| Compound | Space group | Case | Theory | Remark | Result | measured |
|---|---|---|---|---|---|---|
| Ba2BiTaO6 | R-3, no. 148 | [1-100]–[0001] shear strain: +1.2% | HSE06 | doubtful | me* 0.48 m_0 | - |
| Cs2CuBrCl6 | I4/mmm, no. 139 | [001]–[100] shear strain: +3% | r2SCAN | - | me* 0.41 m_0 | - |
| Y2FeC | Immm, no. 71 | (001) biaxial strain, ε = +0.5% | r2SCAN | - | DOS near EF (about ±0.2 eV) 0.478 states/eV per atom; mean Fermi velocity ⟨vF⟩ 3.374 10⁵ m/s; spin polarization P close to the Fermi level -10.64 %; highest spin magnetic moment among all atomic sites 1.831 μ_B | - |
| Pb2ZrTiO6 | P4/mmm | - | r2SCAN | - | strong optical absorption onset E_onset at 10 μm⁻¹ 3.403 eV; power reflection coefficient at 589 nm 22.06 %; index of refraction at 589 nm 2.771; extinction coefficient at 589 nm 0.000; index of refraction at 193 nm 2.630; extinction coefficient at 193 nm 1.656 | PbZr0.5Ti0.5O3 (alloy, P4mm): refractive index = 2.54 (film, ellipsometry at 633 nm) |